First-principles data

Q: What does r²SCAN give for InCr5Se8 in Cm (remark: has imaginary modes; without LO-TO splitting)?
A: The highest zone-center phonon is 297 cm-1.

Task: estimate the r²SCAN result for Ca11Si4O18S in I4/mmm (remark: has imaginary modes; without LO-TO splitting).
Answer: highest zone-center phonon 969 cm-1

Q: What does r²SCAN give for CaNa2P2O7 in P-1 (remark: without LO-TO splitting)?
A: The highest zone-center phonon is 1167 cm-1.

Task: estimate the r2SCAN+U result for SrCoSe2O8 in R-3 (remark: without LO-TO splitting).
Answer: highest zone-center phonon 893 cm-1

Q: What does r2SCAN+U give for BaVO3 in P1 (remark: without LO-TO splitting)?
A: The highest zone-center phonon is 712 cm-1.

Q: What does r2SCAN+U give for MnAlIrO6 in P-31c (remark: without LO-TO splitting)?
A: The highest zone-center phonon is 661 cm-1.

Task: estimate the r²SCAN result for CrNa2O4 in Cmcm (remark: without LO-TO splitting).
Answer: highest zone-center phonon 980 cm-1

Q: What does r2SCAN+rVV10 give for ordered Ge0.5Si0.5As0.5P0.5 in P3m1 (remark: without LO-TO splitting)?
A: The highest zone-center phonon is 472 cm-1.

Q: What does r2SCAN+rVV10 give for Hg2AsCl2 in C2/m (remark: without LO-TO splitting)?
A: The highest zone-center phonon is 310 cm-1.

Q: What does r²SCAN give for Dy2O2Te in I4/mmm (remark: without LO-TO splitting)?
A: The highest zone-center phonon is 527 cm-1.

Task: estimate the r²SCAN result for Ta2GaF11 in Ibam (remark: has imaginary modes; without LO-TO splitting).
Answer: highest zone-center phonon 701 cm-1

Task: estimate the r2SCAN+rVV10 result for BiYSe3 in P21/m (remark: without LO-TO splitting).
Answer: highest zone-center phonon 213 cm-1

Q: What does r²SCAN give for Nb3CuBa4O12 in Im-3m (remark: has imaginary modes; without LO-TO splitting)?
A: The highest zone-center phonon is 742 cm-1.

Q: What does r2SCAN+rVV10 give for YTe2 in P4/nmm (remark: without LO-TO splitting)?
A: The highest zone-center phonon is 172 cm-1.

Q: What does r²SCAN give for Ga2Au in Fm-3m (remark: without LO-TO splitting)?
A: The highest zone-center phonon is 149 cm-1.

Task: estimate the r2SCAN+U+rVV10 result for Cr2MgF12 in P-1 (remark: without LO-TO splitting).
Answer: highest zone-center phonon 778 cm-1

Task: estimate the r²SCAN result for Cu3Mn in Pm-3m (remark: without LO-TO splitting).
Answer: highest zone-center phonon 252 cm-1

Q: What does r²SCAN give for Ru3CuO12 in R3c (remark: without LO-TO splitting)?
A: The highest zone-center phonon is 971 cm-1.

Task: estimate the r2SCAN+U+rVV10 result for Sn2MnI6 in P-31m (remark: without LO-TO splitting).
Answer: highest zone-center phonon 153 cm-1

Task: estimate the r²SCAN result for Ga2CaBa2O6 in I4/mmm (remark: has imaginary modes; without LO-TO splitting).
Answer: highest zone-center phonon 565 cm-1

Task: estimate the r²SCAN result for K2PbCu(NO2)6 in Fmmm (remark: without LO-TO splitting).
Answer: highest zone-center phonon 1390 cm-1

Task: estimate the r2SCAN+U result for InNi2BiO6 in R3 (remark: without LO-TO splitting).
Answer: highest zone-center phonon 607 cm-1

Q: What does r²SCAN give for Li2PaWO6 in P-1 (remark: without LO-TO splitting)?
A: The highest zone-center phonon is 760 cm-1.

Task: estimate the r²SCAN result for La2BaGeN4 in Cmcm (remark: has imaginary modes; without LO-TO splitting).
Answer: highest zone-center phonon 744 cm-1

Task: estimate the r2SCAN+rVV10 result for Cs3SbSe3 in P213 (remark: without LO-TO splitting).
Answer: highest zone-center phonon 220 cm-1

Task: estimate the r2SCAN+rVV10 result for Sr3Ba3As4P2 in P-62m (remark: without LO-TO splitting).
Answer: highest zone-center phonon 362 cm-1

Experimentally, MnO2H (P21/c) has a highest zone-centre phonon of 2650 cm⁻¹ (gamma-MnOOH, powder, FTIR).
Q: What does r2SCAN+U give for manganite (MnO2H) (remark: without LO-TO splitting)?
A: The highest zone-center phonon is 2758 cm-1.

Q: What does r2SCAN+rVV10 give for Tl3Na3GeI8 in R-3m (remark: without LO-TO splitting)?
A: The highest zone-center phonon is 151 cm-1.

Task: estimate the r²SCAN result for GdLi3Sb2 in P-3m1 (remark: without LO-TO splitting).
Answer: highest zone-center phonon 390 cm-1

Q: What does r²SCAN give for K3EuP2O8 in P21/m (remark: without LO-TO splitting)?
A: The highest zone-center phonon is 1096 cm-1.

Task: estimate the r2SCAN+rVV10 result for C6H6ClO2PSn in P-1 (remark: without LO-TO splitting).
Answer: highest zone-center phonon 3176 cm-1

Task: estimate the r²SCAN result for RuPSe in P21/c (remark: without LO-TO splitting).
Answer: highest zone-center phonon 382 cm-1